| compound | space group | system | method | remark | m_e* [m0] | expt. |
|---|---|---|---|---|---|---|
| TiSiO4 (titanium orthosilicate) | #5 | -1% biaxial strain in the (001) plane | DFT (PBE) | doubtful | 4.91 | - |
| Ba2ZnO3 | #15 | - | DFT (PBEsol) | - | 0.36 | - |
| TaNbO5 | Pm | +1.5% uniaxial strain along [001], other dimensions held | DFT (PBE) | doubtful | 0.59 | - |
| MoCrO6 | #38 | -1.5% biaxial strain in the (001) plane | DFT (PBEsol) | - | 0.89 | - |
| AlB7N8 | Cmm2 | - | GFN1-xTB (tight binding) | doubtful | 1.20 | - |
| ZnSiN2 (zinc silicon nitride) | #160 | at 5 GPa | PBE+D3(BJ) | - | 0.24 | - |
| Ca3SnI8 | #156 | -1% biaxial strain in the (0001) plane | DFT-LDA | - | 0.36 | - |
| Ti2Pt2GeSi | #160 | +2% biaxial strain in the (11-20) plane | PW91 | doubtful | 0.52 | - |
| In6P5As | P3m1 | - | r²SCAN+rVV10 | - | 0.05 | - |
| MgCdSn2O6 | #8 | -3% uniaxial strain along [100] | DFT (PBE) | - | 0.23 | - |
| GaI3O9 | #173 | +3.6% biaxial strain in the (0001) plane | DFT-LDA | - | 0.93 | - |
| rhombohedral indium monoselenide | - | - | GLLB-SC | - | 0.10 | electron mass = 0.081 m_e (layered, along c, cyclotron resonance) |
| SnPbBr4 | P2/m | +3.6% shear strain between [010] and [001] | SCAN | - | 0.41 | - |
| InAlO3 | #161 | +1.5% biaxial strain in the (0001) plane | PBE+D3(BJ) | - | 0.26 | - |
| Ca3NSb | Pm-3m | on the lattice of Ca3NBi | DFT (PBE) | - | 0.14 | - |
| SnSi2Ge3 | I-4m2 | - | DFT-LDA | doubtful: the gap is so narrow that the bands may be inverted | 0.28 | - |
| KCrAs2O7 | C2 | -4.5% biaxial strain in the (001) plane | DFT (PBEsol) | doubtful: the cells may differ in a second way, such as a distortion that only some of them made, so their differences needn't come from the stated change | 0.72 | - |
| cubic perovskite cesium lead bromide | - | +1.5% biaxial strain in the (001) plane, other dimensions held | DFT-LDA | - | 0.18 | - |
| Li2NbVF6 | R3 | +2.25% shear strain between [0001] and [11-20] | DFT-LDA | doubtful | 2.23 | - |
| ZrPtS4 | P2/m | - | LDA (VWN) | - | 0.40 | - |
| Ag2CO3 | C2/m | on the lattice of Na2CO3 | RPBE | - | 0.45 | - |
| KLi7O4 | P-43m | - | DFT (PBEsol) | - | 0.58 | - |
| GaAlN2 | #156 | - | DFT (r2SCAN) | - | 0.25 | - |
| LaLuAl2O6 | #121 | +1.2% uniaxial strain along [001] | DFT (PBE) | - | 0.76 | - |
| NaCl-type strontium oxide | - | - | GLLB-SC | - | 0.58 | electron mass = 0.77 m_e (polaron, Hall mobility) |
| ZrTi3O8 | #21 | +2.4% shear strain between [100] and [010] | DFT (PBE) | doubtful: the cells may differ in a second way, such as a distortion that only some of them made, so their differences needn't come from the stated change | 0.71 | - |
| YIn2Al2N5 | #8 | +2% uniaxial strain along [010] | DFT (PBE) | - | 0.22 | - |
| ZrTi2O6 | #5 | +1.5% biaxial strain in the (100) plane | DFT-LDA | - | 1.12 | - |
| LaYAl2O6 | #155 | +2.4% uniaxial strain along [0001], other dimensions held | DFT (PBEsol) | - | 1.29 | - |
| Li2TaNbO6 | #5 | - | r²SCAN+rVV10 | - | 1.45 | - |
| InGaAlP3 | #8 | -0.8% biaxial strain in the (100) plane | DFT (r2SCAN) | - | 0.35 | - |
| CaGaAlTe4 | I222 | - | DFT (PBE) | - | 0.23 | - |